AgN3O4 (Pbca): theory against experiment

Volume
- calculated, r²SCAN: 12.3 Å³/atom
- experiment: 12.30 Å³/atom (200 K, diffraction)